Calculated properties

With PET-OMat-S (machine-learned potential), we obtain for EuZnSi in Immm (-0.8% biaxial strain in the (100) plane) a volume per atom of 21.8 Å³ per atom. Experiment gives unstrained EuZnSi (P63/mmc) a volume of 23.02 Å³/atom (diffraction).

With DFT-LDA, we obtain for W2CrCN2 in Imm2 (remark: not the ground state) an average DOS within approximately ±0.2 eV of the Fermi level of 0.526 states/eV per atom, a spin polarisation near the Fermi level of 25.95 % and a largest on-site spin moment of 2.104 μB.

With SevenNet-0 (machine-learned potential), we obtain for InGa4P5 in Imm2 (+1.5% uniaxial strain along [100]) a volume per atom of 22.0 Å³ per atom.

Calculations on Rb2KCs3Cl3Br3 in Cmm2 (+1.2% (010) biaxial strain) with HSE06@PBE yield a calculated smallest valence-to-conduction band gap at the same k-point of 5.335 eV.

With GGA-PBEsol, we obtain for PdCoSbAs in Pmm2 (+2.4% (001) biaxial strain) a volume per atom of 17.0 Å³ per atom.

Calculations on NaCl-type SrSe with rSCAN yield a volume per atom of 30.8 Å³ per atom. Experimentally, SrSe (Fm-3m) has a volume of 30.23 Å³/atom (diffraction).

Calculations on SnZn2GeO6 in R3 with GGA-PBE yield a lattice parameter along the a axis of 5.221 Å, a c of 14.11 Å, a mass density of 6.253 g/cc and an average nearest-neighbor distance of 1.971 Å.

With GGA-PBEsol, we obtain for a sheet of HfSeTe (on the lattice of WSeTe) (remark: doubtful) a WF of 4.33 eV.

With r²SCAN+rVV10, we obtain for Si2C3 in R3m (at 6 GPa) an average DOS within approximately ±0.2 eV of the Fermi level of 0.120 states/eV per atom.

Calculations on HfPbO2S in Pmm2 (external pressure of 16 GPa) with GGA-PBEsol yield a volume per atom of 15.4 Å³ per atom.

Calculations on MgGeN2 in P3m1 (uniaxial [0001] strain of +1.6%, laterally clamped) with HSE yield a calculated E_gap of 1.15 eV. As measured, MgGeN2 (Pna21) has a band gap of 4.28 eV (film, optical transmittance).

With GGA-PBE, we obtain for ScN in Fm-3m (on the lattice of InN) a VRH Poisson's ratio of 0.153, a polycrystalline longitudinal sound velocity of 8.219 km/s, a transverse sound velocity v_t of the polycrystalline aggregate of 5.261 km/s and an elastic Debye temperature θ_D of 731.0 K. As measured, unstrained ScN (Fm-3m) has a Debye temperature of 721 K.

With MACE-MPA-0 (machine-learned potential), we obtain for In2ZnSe4 in Fd-3m a ΔE (vs. Aem2 phase) of 47.69 meV atom⁻¹.

Calculations on cubic CaRuO3 in Pm-3m with GGA-PBEsol yield a formation energy from the elements of -1.75 eV/atom.

With GW (G0W0 from PBE), we obtain for vacancy-ordered double perovskite SnRb2Br6 (external pressure of 4 GPa) a calculated E_gap of 2.30 eV.

With PBE+D3(BJ), we obtain for W2Nb2SSe7 in P3m1 an average DOS within approximately ±0.4 eV of the Fermi level of 0.386 states/eV per atom.